Calculated properties

compound & symmetry & method & net magnetic moment μ [μ_B/atom] & measured \\
\hline
2H-tantalum diselenide & - & rev-vdW-DF2 & 0.0 & - \\
gallium ferrite & P63/mmc & r2SCAN+U & 0.0 & FeGaO3 (orthorhombic Pc2_1n, Pna21): saturation moment per atom = 0.09 μB (ceramic, 5 K, vibrating sample magnetometry) \\